Computed values

Ni₂CoFe₃ [#47], at 5 GPa by MEAM (force field) => volume 11.2 Å³/atom
antifluorite lithium selenide by vdW-DF-C09 => mean electron mass 0.38 m_e
Ni4Mn3Al [Im-3m] by DFT-PBEsol => net moment 1.60 μB/atom
Zr3TiZn8 [R3m], +0.75% uniaxial strain along [0001] by DFT (r2SCAN) => mean transverse strain -0.206 %
Mg₂AsH [#123] by DFT (r2SCAN) => energy of formation -0.50 eV/atom
Ni₂Pt₂GeSi₃ [#6], +1.5% uniaxial strain along [100] by DFT-PBE => volume 14.3 Å³/atom
wurtzite boron phosphide by DFT-PBE => volume 11.7 Å³/atom; vs lab value: BP (F-43m): volume 11.68 Å³/atom (diffraction)
Al₃InP₄ [#38] by PBEsol0 => theoretical band gap 2.83 eV
Pb3C2Ge [P3m1] by SCAN (remark: doubtful: it includes the strain energy of another functional's geometry) => energy of formation 1.18 eV/atom
B1 calcium telluride by PET-MAD-S 1.6 (machine-learned potential) => volume 32.6 Å³/atom; vs lab value: volume 31.93 Å³/atom (diffraction)
AlCoZr₆Sb [#190] by DFT-PBEsol => energy of formation -0.48 eV/atom
TiBiFe2O6 [R3], at 3 GPa by hybrid DFT (HSE06) => net moment 0.10 μB/atom
Al₄As₃Sb [#8], +1% biaxial strain in the (010) plane by DFT-PBEsol => hole mass (harmonic mean over directions) 0.198 m_e
LiTaO3 [P4/mbm] by SevenNet-0 (machine-learned potential) => energy relative to the R3c structure 86.86 meV/atom
copper(I) sulfide [#224], +3% biaxial strain in the (001) plane, other dimensions held by DFT (r2SCAN) => mean distance to the nearest neighbour 2.168 Å, shortest distance from S to its first shell of neighbours 2.168 Å, longest distance from S to its first shell of neighbours 2.168 Å
Pt₂CsSe₃ [#166], +1% biaxial strain in the (0001) plane by DFT-PBE => mean electron mass 0.40 m_e
Al₂GaInO₆ [#8] by DFT (LDA) => volume 10.1 Å³/atom
Cd₂SeTe [#166], on the lattice of Sn2SeTe by DFT (LDA) => density of states within about 0.2 eV of the Fermi level 0.414 states/eV per atom, mean Fermi velocity 3.881 10⁵ m/s
vanadium dioxide [#136], on the lattice of TaO2 by PW91 => density of states within about 0.2 eV of the Fermi level 0.623 states/eV per atom, spin polarisation near the Fermi level 98.53 %, largest spin moment on one atom 0.977 μB
V₂Hf₃Te₁₀ [#164] by PBE+D3(BJ) => energy of formation -0.59 eV/atom
Ir₂Ag₃LiO₆ [#12], -2% uniaxial strain along [010] by MACE-MPA-0 (machine-learned potential) => volume 13.0 Å³/atom; vs lab value: unstrained Ir2Ag3LiO6 (C2/m): volume 12.60 Å³/atom (298 K, diffraction)
ZnCdSe₂ [#156] by DFT (r2SCAN) (remark: without LO-TO splitting) => top optical phonon 209 cm-1
Mg₂GeCuO₄ [#160] by DFT-PBE => volume 10.6 Å³/atom
PbGe₅ [#12], +1.5% uniaxial strain along [100] by DFT-PBE => longest distance from Ge to its first shell of neighbours 2.722 Å, mean transverse strain -0.363 %
Al₂InN₃ [#156] by WC => theoretical smallest direct gap 1.154 eV
MoWSe₄, atomically thin sheet by DFT-PBE => ionization energy 5.22 eV
BaAl2HfO6 [P4/mmm] by DFT (r2SCAN) => theoretical smallest direct gap 3.017 eV
BaSrSnTiO6 [F-43m], at 5 GPa by PBE+U => theoretical band gap 3.41 eV
B2 AgSc by DFT (r2SCAN) => elastic constant C44 47.94 GPa, Poisson's ratio (Hill average) 0.336, longitudinal speed of sound in a polycrystal 4.582 km/s, transverse speed of sound in a polycrystal 2.278 km/s, elastic Debye temperature 280.6 K
lanthanum ferrite [#221] by DFT-PBE (remark: doubtful: it includes the strain energy of another functional's geometry) => energy of formation -2.31 eV/atom; vs lab value: LaFeO3 (Pnma): formation enthalpy -1351 kJ/mol (compiled experimental thermochemistry)
SnZn₂GeO₆ [#146], +1.5% biaxial strain in the (10-10) plane, other dimensions held by DFT-PBE => mean electron mass 0.18 m_e
ZnIn2Se4 [Aem2], +1.2% biaxial strain in the (001) plane by DFT-PBEsol => hole mass (harmonic mean over directions) 0.335 m_e, energy relative to the unstrained cell 1.091 meV/atom, mean in-plane stress, positive in tension 0.570 GPa